Q: What does r²SCAN+SOC give for ordered Cd0.4Hg0.4Zn0.2Se (Cm, No. 8) (-0.75% biaxial strain in the (001) plane)?
A: The calculated band gap is 0.28 eV.

Q: What does WC give for Hf3ZrN4 (Pmm2) (on the lattice of Hf3TiN4)?
A: The calculated band gap is 0.00 eV.

Task: estimate the GFN1-xTB (tight binding) result for BN (P-6m2, No. 187) (+0.5% uniaxial strain along [0001]).
Answer: calculated band gap 3.98 eV
Experimentally, unstrained BN (P-6m2) has an optical gap of 6.04 eV (deep-UV cryogenic micro-photoluminescence of the exciton).

Task: estimate the HSE06+D3(BJ) result for Nb3Te2 (I4/mmm) (+2% biaxial strain in the (001) plane, other dimensions held).
Answer: calculated band gap 0.00 eV

Q: What does TM give for 1T-TaS2 (+2.4% biaxial strain in the (0001) plane, other dimensions held)?
A: The calculated band gap is 0.00 eV.

Q: What does DFT (PBEsol) give for ordered Sn0.25Ge0.75 (Cm, No. 8)?
A: The calculated band gap is 0.00 eV.

Task: estimate the evGW0@r²SCAN result for Au3NbSe2Te2 (Cmm2, No. 35).
Answer: calculated band gap 1.41 eV

Q: What does DD-RSH-CAM give for alpha-cristobalite SiO2 (P4_12_12, No. 92)?
A: The calculated band gap is 10.73 eV.
Measurements on SiO2 (amorphous) find a band gap of 9.3 eV (photoconductivity).

Task: estimate the hybrid DFT (HSE06) result for Na2PtSe2 (Cmc21).
Answer: calculated band gap 1.83 eV

Q: What does DFT (r2SCAN) give for FrBaF3 (Pm-3m, No. 221)?
A: The calculated band gap is 5.73 eV.

Task: estimate the TASK result for Sc2SSe2 (Immm, No. 71).
Answer: calculated band gap 1.27 eV

Q: What does DFT-LDA give for SrCuSn (P4/nmm)?
A: The calculated band gap is 0.00 eV.

Q: What does hybrid DFT (HSE06) give for SnSe2 (C222_1, No. 20)?
A: The calculated band gap is 1.82 eV.
As measured, SnSe2 (CdI2 type (C6), P-3m1) has a band gap of 1.0 eV (indirect).

Task: estimate the HISS+SOC result for La2AgCd3 (P-6m2, No. 187) (on the lattice of La2AgIn3).
Answer: calculated band gap 0.00 eV

Q: What does GW (G0W0 from PBE) give for LaYCN2O2 (P3m1, No. 156) (at 5 GPa)?
A: The calculated band gap is 5.09 eV.

Q: What does AM05 give for RbKAlF5 (Pmmm, No. 47) (+3% shear strain between [010] and [100])?
A: The calculated band gap is 6.61 eV.

Task: estimate the GLLB-SC result for PbCaF4 (P4/mmm, No. 123).
Answer: calculated band gap 7.48 eV

Task: estimate the WC result for ordered Mg0.25Cd0.75Te (Pmm2, No. 25) (+1.2% shear strain between [001] and [010]).
Answer: calculated band gap 1.06 eV

Q: What does hybrid DFT (HSE06) give for B3PAsSb (P3m1, No. 156) (-2.25% biaxial strain in the (0001) plane)?
A: The calculated band gap is 0.82 eV.

Q: What does DFT (PBEsol) give for SrSbO3 (R-3) (remark: doubtful: two programs disagree under PBEsol)?
A: The calculated band gap is 1.18 eV.

Q: What does hybrid DFT (HSE06) give for HfPt2O6 (P-31m, No. 162)?
A: The calculated band gap is 3.28 eV.

Task: estimate the hybrid DFT (HSE06) result for Ba3S2Se (P-3m1, No. 164).
Answer: calculated band gap 2.99 eV

Q: What does DFT (PBEsol) give for Ag2ScGaSSe3 (P1)?
A: The calculated band gap is 1.38 eV.

Task: estimate the WC result for ScRhGe (P-62m, No. 189) (on the lattice of ScCuGe).
Answer: calculated band gap 0.00 eV